Simulation summary

## orthorhombic CdMg2S2Se (Cmc2_1, no. 36), (010) slab, 3.6 Å thick film
PBEsol results
ionization potential: 6.2 eV

## CoPTe (P213), (001) surface, 5.8 Å film
mTASK results
ionization potential: 4.6 eV

## rhombohedral ordered Sn0.4Ge0.6Se0.2Te0.8 (R3m, no. 160), (11-20) slab, 6.5 Å thick film
PBEsol results
remark: doubtful: the cell's symmetry or starting geometry may have kept it from a lower structure
ionization potential: 4.6 eV

## monoclinic ZrS2 (P2_1/m, no. 11), (100) slab, 19.2 Å thick film
r²SCAN+rVV10 results
ionization potential: 6.3 eV
lab value: ZrS2 (P-3m1): ionisation energy 6.9 eV (single crystal, (001) face, photoemission threshold)

## tetragonal In2SbBi (I-42d, no. 122), (110) slab, 4.7 Å thick film
LDA results
ionization potential: 4.6 eV

## hexagonal CrKO2 (P6_3/mmc, no. 194), (11-20) slab, 6.1 Å thick film
HSEsol results
remark: not the ground state
ionization potential: 2.9 eV

## monoclinic FeAsSe (P2_1/c, no. 14), (001) slab, 10.8 Å thick film
HSE06 results
ionization potential: 5.6 eV

## tetragonal ordered In0.8Ga0.2P (I-4m2, no. 119), (100) slab, 4.1 Å thick film
r²SCAN+D3(BJ) results
ionization potential: 5.5 eV

## orthorhombic SnGeSi (Imma, no. 74), (010) slab, 4.2 Å layer with hydrogen surface passivation
LDA results
ionization potential: 4.2 eV

## pyrite-type PbO2 (Pa-3, no. 205), (110) slab, 7.6 Å thick film
PBEsol results
ionization potential: 7.0 eV

## orthorhombic MnInF3 (Ama2, no. 40), (100) slab, 8.1 Å thick film
r2SCAN results
remark: not the ground state
ionization potential: 5.4 eV

## orthorhombic SnMnSb2O8 (Cmmm, no. 65), (010) slab, 10.2 Å thick film
HSE06 results
remark: not the ground state
ionization potential: 6.5 eV

## ordered W0.5Mo0.5STe, Se-on-S substitution (SeS) (next to 1 Mo and 2 W) in a sheet, sublattice concentration 1/12
HISS results
remark: doubtful
ionization potential: 4.9 eV

## RbPS3 (Immm), (110) surface, 5.4 Å film
PBEsol results
ionization potential: 5.3 eV

## ordered InSe0.75S0.25, Ga-on-In substitution (GaIn) (site 1 of 4) in a sheet, with 25% gallium
HSE06 results
ionization potential: 6.5 eV

## monoclinic Bi2Te2Se (P2_1/m, no. 11), (100) slab, 12.3 Å thick film
LAK results
ionization potential: 5.1 eV

## monoclinic TaCsSBr4 (C2, no. 5), (100) slab, 16.9 Å thick film
vdW-DF-cx results
ionization potential: 6.5 eV

## tetragonal PdRb2I6 (I4/m, no. 87), (101) slab, 6.3 Å thick film
BLYP results
ionization potential: 5.3 eV

## monoclinic HfSSe (Cm, no. 8), two-dimensional structure, layer count 2
HISS+SOC results
remark: doubtful
ionization potential: 6.6 eV

## monoclinic Pd2GeO6 (C2/m, no. 12), two-dimensional structure, layer count 2
HLE16 results
ionization potential: 10.2 eV

## tetragonal ordered Cd0.5Hg0.5Te (I-42d, no. 122), (110) slab, 9.2 Å thick film
r²SCAN+D3(BJ)-ATM results
ionization potential: 5.3 eV

## monoclinic ordered Mg0.5Cd0.25Zn0.25Se (Cm, no. 8), (010) slab, 10.4 Å thick film
HISS results
ionization potential: 6.9 eV

## Sr2ZnO2I2 (I4/mmm), sheet, 2 layers
r²SCAN+D4 results
ionization potential: 5.4 eV

## ScOBr, Ti-on-Sc substitution (TiSc) in a sheet, sublattice concentration 1/8
r2SCAN results
ionization potential: 5.3 eV